hybrid DFT (HSE06) gives a freestanding sheet of 2H-WSSe (space group P6_3mc, hexagonal) (1 layer) a calculated band gap of 2.20 eV. In the lab, WSSe (P3m1) shows an optical gap of 1.84 eV (film, 1 layer, photoluminescence band centre).
HSE06@PBE predicts that a freestanding sheet of ordered Bi2Se0.5S2.5 (space group Pm, monoclinic) (1 layer) has a calculated band gap of 1.64 eV.
PBEsol0 gives titanium orthosilicate (space group P2, monoclinic) a calculated band gap of 6.34 eV.
DFT-PBE gives a (100) slab of ordered Ba0.8Sr0.2 (space group I4/m, tetragonal) (5.4 Å film) a calculated band gap of 0.00 eV.
DFT-PBEsol gives BaPbHf2O6 (space group P4/mmm, tetragonal) a calculated band gap of 3.49 eV.
DFT (r2SCAN) predicts that Cu3Sn (space group P63/mmc) has a calculated band gap of 0.00 eV. In experiments on Cu3Sn (Cmcm), the band gap is 0 eV (metallic, no gap).
hybrid DFT (HSE06) predicts that a freestanding sheet of CdI2-type hafnium(IV) selenide (4 layers) has a calculated band gap of 1.02 eV. In experiments on bulk HfSe2 (P-3m1), the band gap is 1.1 eV.
DFT-PBEsol gives MnFeGe2 (space group P2_1, monoclinic) a calculated band gap of 0.00 eV.
HSE06@PBE predicts that ordered ZrSn0.5Ge0.5O4 (space group I-42m, tetragonal) has a calculated band gap of 3.87 eV.
HSE06@PBE predicts that the (001) surface of rock-salt BaSe (space group Fm-3m) (9.8 Å film) has a calculated band gap of 2.77 eV. Experimentally, bulk BaSe (Fm-3m) has a band gap of 3.6 eV.
DFT-PBEsol predicts that a (100) slab of Pb4SnSe5 (space group I4/mmm, tetragonal) (6.4 Å film) has a calculated band gap of 0.00 eV.
HSE06@PBE predicts that 2H-SiC (space group P63mc) has a calculated band gap of 3.22 eV. When SiC (P63mc) is measured, the band gap is 3.2 eV (2H).
DFT-PBEsol gives rubidium hexafluorohafnate(IV) (space group P-3m1, trigonal) a calculated band gap of 6.97 eV.
DFT-PBE predicts that a (0001) slab of gallium monophosphide (space group R-3m, rhombohedral) (18.9 Å film) has a calculated band gap of 0.00 eV. As measured, bulk GaP (sphalerite, F-43m) has a band gap of 2.24 eV (298 K).
rSCAN gives a (010) slab of Al2GaP2As (space group Imm2, orthorhombic) (17.6 Å film) a calculated band gap of 1.26 eV.
HSE06@PBE gives a film, in (001) orientation, of zirconium oxide (about 14 Å thick, with Se for the outermost O) a calculated band gap of 3.01 eV.
DFT-PBEsol gives a (100) slab of BaZn2Sn2 (space group P4/nmm, tetragonal) (4.7 Å film) a calculated band gap of 0.00 eV.
PBEsol+SOC gives the (111) surface of Au3Zn (space group Pm-3m) (4.6 Å film) a calculated band gap of 0.00 eV.
HSEsol predicts that rhombohedral GaLaO3 (space group R-3c, rhombohedral) has a calculated band gap of 5.38 eV. Measurements on GaLaO3 (orthorhombic perovskite, Pnma) find a band gap of 4.4 eV.
DFT-PBEsol gives a (11-20) slab of potassium lutetium tetrafluoride (space group R-3m, rhombohedral) (5.8 Å film) (remark: doubtful) a calculated band gap of 5.71 eV.
DFT-PBEsol predicts that the (100) surface of WMoB2 (space group I-4m2) (4.7 Å film) has a calculated band gap of 0.00 eV.
HSE06@PBE gives a freestanding sheet of HfSn3S8 (space group P-3m1, trigonal) (3 layers) a calculated band gap of 1.73 eV.
PBE0@PBE gives ordered BeTe0.75Se0.25 (space group P-43m, cubic) a calculated band gap of 3.25 eV.
PBE+D3 predicts that the (11-20) surface of ZnHgSTe (space group P3m1) (4.3 Å film) has a calculated band gap of 2.47 eV.